BaSn3O4 [P-62c] by GGA-PBEsol -> volume 18.8 Å³/atom
LuSbO2 [C2/m] by r²SCAN -> volume 16.7 Å³/atom
ScCuTe2 [P-421m] by r²SCAN -> volume 25.2 Å³/atom
Cd3Hg2Zn3S8 [P3m1], -2% equibiaxial strain in (0001) by r²SCAN -> volume 22.7 Å³/atom
γ-CuBr by GGA-PBEsol -> volume 21.8 Å³/atom; vs measured: volume 23.09 Å³/atom (diffraction)
Mn3Si [P4/mmm] by LDA -> volume 10.3 Å³/atom; vs measured: Mn3Si (Fm-3m): volume 11.71 Å³/atom (diffraction)
Ca2CuO3 [Immm], -1% biaxial strain in the (100) plane by r²SCAN -> volume 12.2 Å³/atom; vs measured: unstrained Ca2CuO3 (Immm): volume 12.56 Å³/atom (diffraction)
BaMg2O3 [Immm] by PET-MAD-S 1.6 (machine-learned potential) -> volume 13.2 Å³/atom
AuGaSiSe4 [I-4] by PET-OMAD-S (machine-learned potential) -> volume 24.2 Å³/atom
RbCdYF6 [P312] by r²SCAN -> volume 20.0 Å³/atom
Ti7VC4 [R3m] by r²SCAN -> volume 13.0 Å³/atom
WCr2 [Fd-3m] by GGA-PBEsol -> volume 12.7 Å³/atom
Sc4Al3GaO12 [P-1] by r²SCAN -> volume 9.5 Å³/atom
Zn2Ge2P2SbAs [P1] by HSE -> volume 22.7 Å³/atom
Hf3SnO8 [C2/m] by GAM -> volume 12.7 Å³/atom
YIr [P63/mmc] by r²SCAN+D3(BJ) -> volume 22.5 Å³/atom; vs measured: YIr (Pm-3m): volume 19.65 Å³/atom (diffraction)
Ti3Mo [Imma] by HSEsol -> volume 16.1 Å³/atom
CaTl2Cl4 [C2/m] by SevenNet-l3i5 (machine-learned potential) -> volume 32.0 Å³/atom
Cd5ZnSe4Te2 [Cm] by Stillinger-Weber (force field) -> volume 28.8 Å³/atom
VRhSb [F-43m], at p = 2.5 GPa by SCAN -> volume 17.8 Å³/atom
Ta3Pt4 [I4/mmm] by GGA-PBEsol -> volume 16.2 Å³/atom
Mo [Im-3m] by PET-OMat-S (machine-learned potential) -> volume 15.8 Å³/atom; vs measured: volume 15.58 Å³/atom (diffraction)
SrZn2O3 [Immm] by r²SCAN -> volume 12.4 Å³/atom
CrB-type ScSi [Cmcm] by OFR2 -> volume 17.9 Å³/atom